compound & symmetry & case & theory & remark & energy of formation [eV per atom] & experimental value \\
\hline
As$_{4}$GaIn$_{4}$Sb & I-4m2 & - & TPSS & doubtful: it includes the strain energy of another functional's geometry & -0.17 & - \\
inverse Heusler AlCoMn$_{2}$ & - & - & MACE-MPA-0 (machine-learned potential) & - & -0.25 & - \\
O$_{6}$Pb$_{2}$TiZr & R3m & - & GGA-PBEsol & - & -2.45 & - \\
O$_{2}$Ti & P6$_{2}$22 & - & GGA-PBE & - & -2.99 & O2Ti (rutile, P42/mnm): formation enthalpy -945 kJ/mol (298 K) \\
Y2HfZrO7 & Cm & - & MACE-MPA-0 (machine-learned potential) & - & -3.62 & - \\
HfCoNiSi2 & Cmme & - & GGA-PBEsol & - & -0.83 & - \\
Ga$_{3}$P$_{2}$Sb & P3m1 & - & revTPSS & doubtful: it includes the strain energy of another functional's geometry & -0.21 & - \\
ClCoN$_{2}$Zr & F222 & - & GGA-PBEsol & - & -0.53 & - \\
Al3NP2 & P3m1 & - & LDA & - & -0.71 & - \\
Ba$_{2}$BiNbO$_{6}$ & P4/mmm & - & GGA-PBEsol & doubtful: it includes the strain energy of another functional's geometry & -2.47 & - \\
elpasolite Br$_{6}$Cs$_{2}$LaLi & - & - & BLYP & - & -2.13 & - \\
MgTe$_{2}$Zn & R3m & - & GGA-PBE & doubtful: it includes the strain energy of another functional's geometry & -0.64 & - \\
S$_{3}$SeTi$_{2}$ & Cm & - & optB86b-vdW & doubtful: it includes the strain energy of another functional's geometry & -1.26 & - \\
Ga$_{4}$Na$_{4}$SSe$_{7}$ & P3m1 & - & LDA & doubtful: it includes the strain energy of another functional's geometry & -0.19 & - \\
ordered InTe$_{0.5}$Se$_{0.25}$S$_{0.25}$ & P3m1 & P3m1 ordered phase, 12% dissimilar pairs & PBE+D3(BJ) & - & -0.37 & - \\
C$_{3}$Pb$_{4}$Si & P3m1 & - & rev-vdW-DF2 & - & 1.22 & - \\
HfTi & C2 & - & GGA-PBEsol & - & 0.02 & - \\
MnPdPtNi & Pmmm & - & GGA-PBE & - & -0.24 & - \\
BaBeSe$_{2}$ & P3m1 & - & GGA-PBEsol & - & -0.87 & - \\
TiCuAs & P63/mmc & - & GGA-PBEsol & - & -0.41 & - \\
IIn$_{2}$P & R3m & - & PET-OMAD-S+D3(BJ) (machine-learned potential) & - & -0.12 & - \\
InGaNSb & Pmm2 & - & MACE-MPA-0 (machine-learned potential) & doubtful: it relaxed to a cell whose proportions differ from the given one's by over 8% & 0.03 & - \\
BaSe$_{6}$Sn$_{2}$Sr & Imm2 & - & r²SCAN & - & -1.07 & - \\
InGa2PSb2 & I-4m2 & - & PET-MAD-S 1.6 (machine-learned potential) & - & -0.23 & - \\
In$_{3}$LuO$_{6}$ & R3 & - & GGA-PBE & - & -2.08 & - \\
Hg2SSe & Cm & - & PET-OMAD-S (machine-learned potential) & - & -0.19 & - \\
ZrTe2 & Cmce & - & PET-MAD-S 1.6 (machine-learned potential) & doubtful: it includes the strain energy of another functional's geometry & -1.04 & ZrTe2 (P-3m1): formation enthalpy -294.1 kJ/mol (powder, 298.15 K, fluorine combustion calorimetry) \\
AlInN$_{2}$ & C2 & - & PET-OMat-S (machine-learned potential) & - & -0.49 & - \\
MgSe$_{2}$Zn & P3m1 & P3m1 ordering, 38% unlike pairs & GGA-PBEsol & - & -0.90 & - \\
GeSb$_{2}$SeTe$_{3}$ & R3m & - & rev-vdW-DF2 & - & -0.02 & - \\
La2YScO6 & Pm & - & MS2 & doubtful: it includes the strain energy of another functional's geometry & -3.60 & - \\
rock-salt ZnTe & Fm-3m & - & PET-OMat-S (machine-learned potential) & - & -0.18 & ZnTe (F-43m): formation enthalpy -28.5 kcal/mol (298 K) \\